First-principles data

crystal  space group  case  method  result  expt.
CuFe4S4  Pmm2  -  r2SCAN+rVV10  max. atomic moment 3.00 Bohr magnetons; μ_0M_s 0.00 T; energy by which FM order is favored over the best competing order -186 meV per magnetic atom  -
sodium zinc antimonide (NaZnSb)  P-6m2  -  HSE06  atomic volume 28 Å^3/atom  NaZnSb (P4/nmm): volume 24.61 Å³/atom (diffraction)
RhRb2H5  P4_2nm  -  HSE06  computed band-gap energy 3.2 eV  -
Sc3GaC  Pm-3m  -  r2SCAN  bulk elastic modulus 108 GPa  -
Be2Nb4ZrSi  Fmm2  without spin polarization  r2SCAN  atomic volume 16 Å^3/atom  -
Ta2Ce3N6  I4/mmm  -  r2SCAN  atomic volume 15 Å^3/atom  -
CaMnN  P42/mmc  -  the learned potential PET-OMATPES, at its own relaxed structure and not DFT's  MLIP-optimized volume 16.76 Å^3/atom; formation energy ΔE_f predicted by a machine-learned interatomic potential (MLIP) for its own relaxed structure -0.741 eV per atom; distance to the convex hull for the structure optimised solely with a machine-learnt potential 63 meV per atom  -
MnNbO4  P-1  double counting: following, kelvin: 600  PBEsol+DMFT at 600 K  minimum of the magnetic-ion character at the VBM and at the CBM (DMFT, 0 if gapless or if the gap is set by a wide band) 55 %  -
Os2Re2P  P6_3/mmc  -  PBE  G 184 GPa; E 468 GPa  -
GaRuU  P-62m  -  r2SCAN  max. atomic moment 1.87 Bohr magnetons; μ_0M_s 0.43 T; absolute DOS spin polarization at E_F 5 %  -
Al5Ca4B11O28  P2  -  DD-r2SCANH  computed band-gap energy 8.8 eV  -
LiMnCrO4  Pmc21  -  r2SCAN+U  E_f -2.2 eV per atom  -
SbAs3O2S3  P2_1/m  -  r2SCAN+D4  E_f -0.5 eV per atom  -
NiRbO2  I-42d  -  r2SCAN+rVV10  atomic volume 16 Å^3/atom  -
BiNi3  I4/mmm  -  r2SCAN  bulk elastic modulus 51 GPa  -
Ca5La2N10  C2/m  -  r2SCAN  E_f -0.8 eV per atom  -